MACE-MPA-0 (machine-learned potential) gives Hf$_2$Pt$_2$Co$_2$ZnGa (space group P$\bar{4}$m2) (+1.5% uniaxial strain along [110]) a volume of 15 Å³/atom. DFT-HSE06 gives Fe$_{13}$Ge$_3$ (space group Pm$\bar{3}$m) (+3% uniaxial strain along [111]) (remark: doubtful) a volume of 13 Å³/atom. MACE-MPA-0+D3(BJ) (machine-learned potential) gives Sr$_2$CuZn$_2$Sb$_3$ (space group P6$_3$/mmc) (at 1 GPa) a volume of 25 Å³/atom. PET-MAD-S 1.6 (machine-learned potential) gives Mo$_4$GaGeC$_2$ (space group P$\bar{6}$m2) (-4.5% uniaxial strain along [0001]) a volume of 13 Å³/atom. MACE-MPA-0 (machine-learned potential) predicts that AgTeS$_2$ (space group Pmn2$_1$) (at 1 GPa) (remark: doubtful: it relaxed to a cell whose proportions differ from the given one's by over 8%) has a volume of 25 Å³/atom. HISS predicts that CaLaSeS (space group P4mm) has a volume of 26 Å³/atom. DFT-PBEsol predicts that V$_6$MoFe (space group P4/mmm) has a volume of 13 Å³/atom. DFT-HSE06 predicts that Ca5PdAg4 (space group P4/mmm) has a volume of 25 Å³/atom. DFT-r2SCAN predicts that Ga$_4$BN$_4$Sb (space group R3m) has a volume of 13 Å³/atom. DFT-PBEsol gives monoclinic potassium silver manganese bromide (K2AgMnBr6) (space group #12) (spins alternating (010) planes) a volume of 29 Å³/atom. DFT-r2SCAN predicts that CrNi$_2$Al$_3$ (space group P4/mmm) (+1% biaxial strain in the (001) plane) (remark: not the ground state) has a volume of 13 Å³/atom. DFT-PBEsol predicts that Pb$_6$HgSTe$_6$ (space group R3m) has a volume of 31 Å³/atom. DFT-PBEsol predicts that CaMoF6 (space group Fm-3m) has a volume of 18 Å³/atom. DFT-HSE06 gives Ru$_4$Si$_3$Ge (space group R3) (-2.4% uniaxial strain along [1-100]) a volume of 13 Å³/atom. DFT-PBEsol gives ferroelectric orthorhombic ZrO$_2$ (-1.5% biaxial strain in the (010) plane) a volume of 11 Å³/atom. Experimentally, unstrained ZrO2 (Pca21) has a volume of 11.28 Å³/atom (diffraction). DFT-r2SCAN predicts that ZrRuCoGe (space group P4/nmm) has a volume of 14 Å³/atom. AM05 gives NiPtCuAl3 (space group Pmm2) a volume of 16 Å³/atom. MACE-MPA-0 (machine-learned potential) predicts that AgZnGaSe$_3$ (space group Cm) has a volume of 25 Å³/atom. DFT-PBEsol predicts that MgZnMo$_2$N$_4$ (space group P$\bar{3}$m1) has a volume of 10 Å³/atom. DFT-r2SCAN gives Cu$_2$TiF$_6$ (space group P$\bar{3}$1m) a volume of 12 Å³/atom. PET-MAD-S 1.6 (machine-learned potential) predicts that WTiO$_4$ (space group I4$_1$md) has a volume of 11 Å³/atom. PET-MAD-S 1.6 (machine-learned potential) gives BaSrGa$_2$ (space group P2$_1$/m) a volume of 37 Å³/atom. rev-vdW-DF2 predicts that WPt$_2$Se$_4$Te$_2$ (space group Cm) has a volume of 24 Å³/atom. DFT-HSE06 gives Sr4In2Hg6Sn3Ge5 (space group Fmm2) a volume of 27 Å³/atom. DFT-PBEsol predicts that Co$_3$B$_2$ (space group P4/mbm) (at 6 GPa) has a volume of 8 Å³/atom. DFT-PBEsol gives PuCoC2 (space group Amm2) (+2.25% biaxial strain in the (001) plane) a volume of 12 Å³/atom. PET-OMat-S (machine-learned potential) gives AgCd2AlSe4 (space group Cm) (+1.5% uniaxial strain along [100]) a volume of 28 Å³/atom. MACE-MPA-0 (machine-learned potential) predicts that Nb$_4$W$_2$CoAg (space group R$\bar{3}$m) has a volume of 17 Å³/atom. r2SCAN+D3(BJ) gives CO$_2$ (space group Pnma) (at 1.5 GPa) a volume of 12 Å³/atom. In the lab, CO2 (Pa-3) at ambient pressure shows a volume of 14.82 Å³/atom (150 K, diffraction). DFT-HSE06 gives Ti6NbAl5 (space group Cmmm) (+0.8% biaxial strain in the (010) plane) a volume of 16 Å³/atom. PET-OMat-S (machine-learned potential) predicts that SrMoO3 (space group Imma) has a volume of 13 Å³/atom. PET-OMAD-S+D3(BJ) (machine-learned potential) predicts that VNO$_2$F$_6$ (space group Cmmm) (at 2 GPa) has a volume of 12 Å³/atom.